Formula & Symmetry & Case & Functional & Result & expt. \\
\hline
As$_{2}$BaSe$_{4}$ & P2$_{1}$/c & - & HSE06 hybrid DFT & calculated band-gap energy 1.73 eV & - \\
CuHf$_{4}$Si$_{4}$ & C2/m & - & r2SCAN+rVV10 & crystal density 10.14 g/cm³; formation energy with respect to competing phases -9 meV atom⁻¹; cohesive energy (E$_{coh}$) 6.39 eV/atom; total DOS at the Fermi energy 0.32 per eV per atom & - \\
ILa$_{5}$Te$_{4}$ & R-3m & - & r2SCAN meta-GGA & elastic shear modulus 20 GPa; E-modulus 53 GPa & - \\
HgPPt$_{5}$ (001) surface & P4/mmm & slab: large & RPBE & adsorption energy of atomic oxygen at the GGA-RPBE level 0.261 eV & - \\
As$_{2}$CdGeK & P-1 & - & r2SCAN+rVV10 & cell volume per atom 25.9 Å^3/atom & volume = 26.13 Å³/atom (173 K, diffraction) \\
Bi12In3TiO28 & P1 & (103) surface & r2SCAN meta-GGA & surface formation energy 0.61 J/m^2 & - \\
In5P3Te3 & Pc & - & HSE06 hybrid DFT & calculated smallest valence-to-conduction band separation at the same k-point 0.61 eV; calculated SOC-corrected band gap 0.53 eV & - \\
Bi7AuGe8Te20 & Cm & - & r2SCAN+rVV10 & net magnetization 0.00 μB/atom & - \\